DFT-LDA predicts that MgGeN₂ [R3m] (-1% biaxial strain parallel to (0001)) (remark: doubtful) has a min. optical phonon freq. at Γ (imag. as negative) of 158.7 cm^-1.
r²SCAN gives ScAlNb₂O₈ [C222] (+2.4% biaxial strain parallel to (010)) an energy relative to the unstrained structure of 13.69 meV atom⁻¹ and a mean in-plane stress (negative in compression) of 7.585 GPa.
As measured, Ba3PbO (Pm-3m) has a volume of 32.54 Å³/atom (diffraction). DFT-LDA predicts that inverse perovskite Ba₃PbO has a V/N of 30.7 Å³/atom.
LDA+U gives Rb₃CrBr₆ [I4/mmm] (under an applied pressure of 8 GPa) a maximum local spin moment of 2.965 Bohr magnetons.
In experiments on Rb2Se (cubic, Fm-3m) at ambient pressure, a = 8.01 Å and the density is 3.22 g/cm³ (298 K). r²SCAN predicts that antifluorite Rb2Se [Fm-3m] (at 4 GPa) has a length of lattice vector a of 7.595 Å, a D_calc of 3.789 g cm⁻³, a mean nearest-neighbor separation of 3.289 Å, a shortest center-to-vertex distance in the Rb coordination polyhedron of 3.289 Å, a largest Rb–ligand distance in the first coordination shell of 3.289 Å and a relative volume change of -16.11 %.
GW (G₀W₀@PBE) gives Zr₃GeO₈ [Immm] a theoretical bandgap energy of 3.46 eV.
PW91 gives GeSi₂O₆ [C2] a V/N of 12.9 Å³/atom.
Measurements on MnTe2 (Pa-3) find an ordered moment of 4.28 μB (for Mn, at 4 K). LAK gives MnTe₂ [Pa-3] a density of electronic states g(E) within roughly 0.4 eV on either side of the Fermi level of 0.505 states/eV per atom, a degree of spin polarisation around E_F of 9.35 % and a maximum local spin moment of 3.909 Bohr magnetons.
Experimentally, Al (Fm-3m) has a shear modulus of 26.5 GPa (fcc, polycrystal), a Young's modulus of 70 GPa (thin rod), a C11 of 108 GPa (fcc) and a C12 of 62.2 GPa (fcc, single crystal, 298 K). r²SCAN predicts that Al [Fm-3m] has a density of electronic states g(E) within roughly 0.2 eV on either side of the Fermi level of 0.349 states/eV per atom, an average Fermi velocity of 15.40 10⁵ m/s, a G_H of 45.03 GPa, a Hill-averaged Young's modulus of 116.2 GPa, a c11 of 144.7 GPa and a c12 of 66.58 GPa.
rev-vdW-DF2 gives 1T-HfSe2 [P-3m1] (-1.5% uniaxial strain along [11-20]) a min. optical phonon freq. at Γ (imag. as negative) of 97.45 cm^-1.
GGA-PBE gives In₂GaP₃ [P3m1] a G_H of 35.34 GPa, a Hill-averaged Young's modulus of 89.39 GPa, a c11 of 114.8 GPa, a c12 of 38.72 GPa and a c13 of 33.35 GPa.
SCAN gives W4S5Se3 [Pm] a directionally averaged hole effective mass (harmonic mean) of 0.746 mₑ.
optB86b-vdW predicts that ThAu₂Al₂ [P4/nmm] (+1.5% biaxial strain parallel to (110)) has a density of electronic states g(E) within roughly 0.2 eV on either side of the Fermi level of 0.418 states/eV per atom, an energy relative to the unstrained structure of 5.332 meV atom⁻¹ and a mean in-plane stress (negative in compression) of 2.766 GPa.
PET-OMat-S (machine-learned potential) gives Pb₄S₂SeTe [Cmmm] a G_H of 22.49 GPa, a Hill-averaged Young's modulus of 58.17 GPa, a ν (Hill average) of 0.293, a longitudinal wave speed c_L in a polycrystal of 3.180 km/s, an aggregate shear-wave velocity V_S of 1.720 km/s and a θ_D^el of 183.9 K.
HSE03 gives Th₂N₂S [I4/mmm] a theoretical bandgap energy of 2.58 eV.
PET-OMAD-S (machine-learned potential) gives BaSrTi₂O₆ [R3m] (+1.5% biaxial (0001) strain at constant perpendicular cell length) an energy relative to the unstrained structure of 5.641 meV atom⁻¹ and a mean in-plane stress (negative in compression) of 4.756 GPa.